Simulation summary

At the r2SCAN+U level, CrF3 (space group R-3c) shows a compression modulus of 41 GPa. Experiment gives it a bulk modulus of 29.2 GPa (high-pressure neutron powder diffraction).

At the r2SCAN meta-GGA level, CaPdSn2 (space group Cmcm) shows a compression modulus of 65 GPa.